{"formula": "Ba2CaTi3O9", "sg": "Amm2", "xc": "PBE", "mean atomic volume [Å^3/atom]": 12.9}
{"formula": "rhombohedral GeSb2Te4", "sg": "R-3m, rhombohedral", "xc": "LAK", "mean atomic volume [Å^3/atom]": 32.0}
{"formula": "monoclinic SnGe2SiO8", "sg": "P2/m, monoclinic", "case": "-1% equibiaxial strain in (001)", "xc": "PBEsol", "mean atomic volume [Å^3/atom]": 9.6}
{"formula": "hexagonal VCoGe", "sg": "P63/mmc, hexagonal", "xc": "MACE-MPA-0 (machine-learned potential)", "mean atomic volume [Å^3/atom]": 12.4}
{"formula": "γ-Li3PS4", "xc": "PBEsol", "mean atomic volume [Å^3/atom]": 19.3}
{"formula": "trigonal Cd3S2Se", "sg": "P-3m1, trigonal", "xc": "LDA", "mean atomic volume [Å^3/atom]": 20.3}
{"formula": "SnSi5C6", "sg": "P3m1", "case": "+0.75% biaxial strain in the (0001) plane", "xc": "PBE", "mean atomic volume [Å^3/atom]": 11.6}
{"formula": "trigonal HfTa2N3", "sg": "P-3m1, trigonal", "xc": "PET-MAD-S 1.6 (machine-learned potential)", "mean atomic volume [Å^3/atom]": 11.0}
{"formula": "rhombohedral InGaAl2Se6", "sg": "R3, rhombohedral", "case": "+2% [11-20] uniaxial strain", "xc": "PBE", "mean atomic volume [Å^3/atom]": 22.8}
{"formula": "monoclinic Pb2CGe", "sg": "Cm, monoclinic", "case": "-3% equibiaxial strain in (100)", "xc": "PBEsol", "mean atomic volume [Å^3/atom]": 22.9}
{"formula": "alpha-TeO2", "xc": "PBE", "mean atomic volume [Å^3/atom]": 15.5, "experiment": "volume 14.66 Å³/atom (diffraction)"}
{"formula": "monoclinic ScY2Al2N5", "sg": "C2/m, monoclinic", "xc": "LDA", "mean atomic volume [Å^3/atom]": 11.4}